First-principles data

compound	space group	case	method	remark	result	experiment
As₂S₃	-	2D form, -2% in-plane uniaxial strain perpendicular to the shortest lattice vector	DFT (PBEsol)	-	lowest zone-centre optic mode frequency (negative when imaginary) 32.62 cm⁻¹	-
FeNiTe2	P-3m1	-	DFT-LDA	-	mean density of states in a window of roughly ±0.2 eV centred on EF 0.976 states/eV per atom; Fermi velocity averaged over the Fermi surface 2.916 10⁵ m/s	-
CdI2-type FeBr2	P-3m1	-2% uniaxial strain along [11-20]	r2SCAN+rVV10	-	mean density of states in a window of roughly ±0.2 eV centred on EF 0.787 states/eV per atom; Fermi velocity averaged over the Fermi surface 1.603 10⁵ m/s; electron spin polarization in an energy window around EF -100 %; max. atomic spin moment ms 3.573 μB	unstrained FeBr2 (CdI2-type, P-3m1): ordered moment = 4.4 μB (for Fe)
ordered PbS₀.₇₅Se₀.₂₅	Pmmm, #47	ε_biax = -3.6% in the (001) plane, all other strains zero	r2SCAN meta-GGA	-	average nearest-neighbor distance 2.906 Å; minimum distance from S to its nearest neighbors 2.906 Å; longest S–X distance (X = first-shell neighbor) 2.967 Å	-
matlockite (PbFCl)	-	biaxial ε∥ = -0.75%, (001) plane	CHGNet 0.3.0 (machine-learned potential)	-	volume 21 Å³/atom	unstrained PbFCl (P4/nmm): volume = 20.31 Å³/atom (diffraction)
CrGaP	P6̄2m, #189	uniaxial [11̄00] strain of +0.8%	DFT (PBEsol)	-	unit cell dimension a 6.378 Å; cell length c 3.286 Å; mass per unit volume 6.622 g/cm^3; average nearest-neighbor distance 2.398 Å; minimum distance from Cr to its nearest neighbors 2.348 Å; longest Cr–X distance (X = first-shell neighbor) 2.371 Å	-
Al₂Li₃	R3̄m, #166	biaxial ε∥ = +2%, (0001) plane	DFT (PBEsol)	-	volume 17 Å³/atom	-
LaAu2	P6/mmm	-	DFT (PBEsol)	without LO-TO splitting	highest optical phonon frequency at Γ 137 cm⁻¹	-
ZnNi₂O₄	I4₁/a, #88	at the lattice parameters of Cu₂ZnO₄	DFT (PBEsol)	-	mean density of states in a window of roughly ±0.4 eV centred on EF 0.405 states/eV per atom; electron spin polarization in an energy window around EF 73.28 %; max. atomic spin moment ms 0.734 μB	-
InHf₃N₄	Pm3̄m, #221	-	SevenNet-l3i5 (machine-learned potential)	without LO-TO splitting	highest optical phonon frequency at Γ 439 cm⁻¹	-
ordered PtCd₀.₅Zn₀.₅	P4/mmm, #123	-	DFT-LDA	-	calculated bandgap 0.0 eV	-
Li6S2ClI	P4/mmm	-	HSE06@PBE	-	calculated direct gap Eg,dir 4.665 eV	-
Hg₂GaK	F4̄3m, #216	-	PET-MAD-S 1.6 (machine-learned potential)	without LO-TO splitting	highest optical phonon frequency at Γ 162 cm⁻¹	-
KBaZrNbO6	F-43m	-	MACE-MPA-0 (machine-learned potential)	-	volume 14 Å³/atom	-
TaGaC₂	P6₃mc, #186	-	GW (G₀W₀@PBE)	-	calculated bandgap 0.9 eV	-
TiSrO₃	P4mm, #99	-	DFT (PBEsol)	doubtful	harmonic mean of the directional hole effective masses 1.152 m_e	-